DFT results

| crystal | space group | system | method | remark | result | experiment |
|---|---|---|---|---|---|---|
| Mg$_2$GeSiN$_4$ | Pc, No. 7 | - | HSE06@PBE | - | calculated VBM–CBM gap 4.84 eV | - |
| Sr$_2$TiBiO$_6$ | P4/mmm, No. 123 | - | DFT-PBE | - | volume per atom 14.5 Å³/atom | - |
| ZnTiO$_3$ | Pna2$_1$, No. 33 | +3% biaxial strain in the (001) plane, other dimensions held | PET-OMat-S+D3(BJ) (machine-learned potential) | - | strain energy 17.75 meV per atom; average in-plane stress (tensile positive) 8.248 GPa | - |
| CaZn$_2$ | P6/mmm, No. 191 | +1% biaxial strain in the (0001) plane | DFT-PBE | doubtful | strain energy 0.644 meV per atom | - |
| CuGaS2 | P3m1 | +1% biaxial strain in the (10-10) plane | DFT-PBE | - | c-axis length 6.290 Å; ρ 4.161 g/cm3; mean nearest-neighbour distance 2.282 Å; shortest center-to-vertex distance in the S coordination polyhedron 2.237 Å; largest S–ligand distance in the first coordination shell 2.435 Å; relative change in the (10$\bar{1}$0) interplanar spacing -0.846 % | unstrained CuGaS2 (gallite, I-42d): density 4.4 g/cm³ (calculated from lattice constants, X-ray cell) |
| SnSi$_3$C$_2$Ge$_2$ | Pm, No. 6 | - | DFT-r2SCAN | - | a-axis length 5.099 Å; b-axis lattice constant 3.594 Å; c-axis length 7.249 Å; ρ 4.654 g/cm3; mean nearest-neighbour distance 2.044 Å; β (conventional cell) 90.75 ° | - |
| AgMgAuSn | F$\bar{4}$3m, No. 216 | at 3 GPa | DFT-PBEsol | - | volume per atom 18.3 Å³/atom | - |
| CuSbCl4 | P2/m | - | PBEsol+D3 | - | volume per atom 22.5 Å³/atom | - |
| MgSe2O5 | C2/c | - | mBJ | - | hole effective mass (harmonic mean over directions) 2.056 mₑ | - |
| Ni2GeSi | P21 | +2.4% biaxial strain in the (001) plane | MACE-MPA-0 (machine-learned potential) | - | strain energy 7.191 meV per atom; average in-plane stress (tensile positive) 3.858 GPa | - |
| Zr$_3$Sn | Fm$\bar{3}$m, No. 225 | - | DFT-PBEsol | - | lowest zone-center optical phonon frequency (negative if imaginary) 127.4 cm^-1 | - |
| ordered RuGe$_{0.5}$Si$_{0.5}$ | P2$_1$, No. 4 | +0.75% uniaxial strain along [010] | DFT-HSE06 | doubtful: the step to a band edge, which was taken from another method's bands, may not hold here | calculated VBM–CBM gap 0.59 eV | unstrained RuGe0.5Si0.5 (alloy, P213): band gap 0.2 eV (electrical transport) |
| half-Heusler LuNiBi | F$\bar{4}$3m, No. 216 | - | DFT-r2SCAN | - | volume per atom 21.4 Å³/atom | - |
| NiSi2 | Fm-3m | -3% uniaxial strain along [001] | DFT-r2SCAN | - | average DOS within approximately ±0.2 eV of the Fermi level 0.270 states/eV per atom; Fermi-surface average of v$_F$ 6.547 10⁵ m/s | - |
| cubic perovskite EuTiO$_3$ | - | - | DFT-PBEsol | doubtful | average DOS within approximately ±0.2 eV of the Fermi level 0.746 states/eV per atom; spin polarization near the Fermi level 73.97 % | - |
| ZrSe2 | - | sheet | r²SCAN+rVV10 | - | IP 6.03 eV | - |
| ordered LiCl$_{0.5}$I$_{0.5}$ | R$\bar{3}$m, No. 166 | -3.6% biaxial strain in the (10-10) plane | PET-MAD-S 1.6 (machine-learned potential) | - | strain energy 8.630 meV per atom; average in-plane stress (tensile positive) -1.822 GPa | - |
| Sn$_3$GeTe$_3$Se | R3m, No. 160 | -3% biaxial strain in the (0001) plane, other dimensions held | DFT-PBEsol | - | mean nearest-neighbour distance 2.849 Å; shortest center-to-vertex distance in the Sn coordination polyhedron 2.855 Å; largest Sn–ligand distance in the first coordination shell 3.196 Å | - |
| RbCuScN$_2$ | P$\bar{4}$m2, No. 115 | - | SevenNet-l3i5 (machine-learned potential) | - | volume per atom 19.2 Å³/atom | - |
| RbBiZr$_2$O$_6$ | P4/mmm, No. 123 | - | MACE-MPA-0+D3(BJ) (machine-learned potential) | - | lowest zone-center optical phonon frequency (negative if imaginary) -170.2 cm^-1 | - |
| WMo3C4 | Pmm2 | +1.6% biaxial strain in the (001) plane | SevenNet-0 (machine-learned potential) | - | volume per atom 10.7 Å³/atom | - |
| Sc2Pd3Al3 | P-4m2 | - | DFT-PBEsol | - | volume per atom 16.1 Å³/atom | - |
| NaYbTe$_2$ | R$\bar{3}$m, No. 166 | - | DFT-PBE | - | static relative permittivity 15.9 | - |
| MgNi2O3 | P-3m1 | -2% biaxial strain in the (0001) plane | DFT-PBEsol | without LO-TO splitting | top zone-centre optical mode 550 cm^-1 | - |